Simulation summary

CrB-type tantalum monoboride by DFT-PBEsol -> cell volume per atom 11.1 A^3/atom; vs experiment: volume = 11.21 Å³/atom (diffraction)